DFT-PBE predicts that TbNi4B4 (P42/n) has a formation energy of -0.41 eV atom⁻¹.
PBE+D3(BJ) gives ordered RuCl1.5Br1.5 (Pm) (+0.5% (001) biaxial strain) (remark: doubtful) a N(E) within ~0.4 eV of EF of 0.593 states/eV per atom.
DFT-PBEsol gives Heusler FeCo2In (uniaxial [111] strain of +2%, laterally clamped) a magnetic moment per atom of 1.28 μ_B/atom.
DFT-PBEsol predicts that ordered In0.5Al0.5N (P3m1) (+1% (0001) biaxial strain) has an a-axis length of 3.340 angstrom, a length of lattice vector c of 5.417 angstrom, a mass density of 5.387 g/cm^3, a nearest-neighbor distance averaged over all atoms of 1.960 angstrom, a shortest N nearest-neighbour distance of 1.869 angstrom and a longest N–neighbour distance in the first coordination sphere of 2.181 angstrom.
PET-MAD-S 1.6 (machine-learned potential) gives WTiS4 (Imma) (at 15 GPa) a cell volume per atom of 15.8 Å^3/atom.
WC gives CuCdZn4O6 (R3) a magnetic moment per atom of 0.08 μ_B/atom.
DFT-PBEsol predicts that Pb2SbNbO6 (Amm2) has a hole effective mass (harmonic mean over directions) of 0.899 m_e.
PET-OMat-S (machine-learned potential) gives double perovskite Ba2CoWO6 (-1.5% (001) biaxial strain) a cell volume per atom of 13.8 Å^3/atom. Measurements on unstrained Ba2CoWO6 (Fm-3m) find a volume of 13.30 Å³/atom (diffraction).